| Compound | Symmetry | Case | Functional | Formation energy [eV per atom] | experimental value |
|---|---|---|---|---|---|
| SrAl2Ge2 | P-3m1 | - | r²SCAN | -0.49 | - |
| Pt8AlSnGe6 | Pm | - | r²SCAN | -0.55 | - |
| Y2Nb2O7 | I4_1md | - | r²SCAN | -3.31 | - |
| Ba3PO4N | P21/c | - | r²SCAN | -2.63 | - |
| GeS2 | P42/nmc | no spin | r2SCAN+rVV10 | -0.37 | GeS2 (phase not stated): formation enthalpy = -125.4 kJ/mol (298 K) |
| ScZrHgB3 | P-3m1 | - | r²SCAN | -0.82 | - |
| AlO(OH) | Cmc2_1 | - | r²SCAN | -2.49 | formation enthalpy = -995.3 kJ/mol (powder, high-temperature oxide-melt calorimetry) |
| Pt3Te8 | R-3 | - | r2SCAN+rVV10 | -0.27 | - |
| Sc5ZrN6 | C2/m | - | r²SCAN | -2.18 | - |
| Pr2AlO3N | I4mm | - | r²SCAN | -2.99 | - |
| SnGe25Si14 | P-4 | - | r²SCAN | 0.02 | - |
| D019 YAl3 | P6_3/mmc | - | r²SCAN | -0.48 | formation enthalpy = -185.6 kJ/mol (Calvet calorimetry) |
| RaHfO3 | Pm-3m | - | r²SCAN | -3.57 | - |
| SbAsTe3 | C2/m | - | r2SCAN+rVV10 | -0.07 | - |
| Mg3HgTe8 | R-3 | - | r2SCAN+rVV10 | -0.54 | - |
| Re3InAs5Te | Fmm2 | - | r2SCAN+rVV10 | 0.00 | - |
| CuBe5O6 | P4_2/mmc | - | r2SCAN+U | -2.66 | - |
| Mg3HfTi2N6 | C2/m | - | vdW-DF-cx | -1.53 | - |
| Zn4Al6S13 | I-43m | - | r²SCAN | -1.05 | - |
| Ca2O(O2) | P2/c | - | r2SCAN+rVV10 | -2.61 | - |
| Ni3CoO4 | Cmmm | - | r2SCAN+U | -1.23 | - |
| NdBe2BN3H | Ama2 | - | r²SCAN | -1.13 | - |
| Na3Ti14N18 | P-31m | - | r²SCAN | -1.67 | - |
| KHg2 | P6/mmm | - | r²SCAN | -0.28 | KHg2 (orthorhombic, Imma): formation enthalpy = -18.5 kcal/mol (298 K) |
| Ba3(O2)4 | P-1 | - | r2SCAN+rVV10 | -1.74 | - |
| Sr2Pt(OH)2S2 | P21/c | - | r²SCAN | -1.70 | - |
| FeV3N4 | P-6m2 | - | r²SCAN | -1.01 | - |
| MgNbO3 | R3c | - | r²SCAN | -2.79 | - |
| Co4Pt3 | Cmmm | - | r²SCAN | -0.09 | - |
| tetragonal Na3PO4 | - | - | r²SCAN | -2.34 | formation enthalpy = -1917.4 kJ/mol (298 K) |
| TbNi4In | F-43m | - | r²SCAN | -0.38 | - |
| Mg2Ti5C2N5 | Immm | - | r²SCAN | -1.44 | - |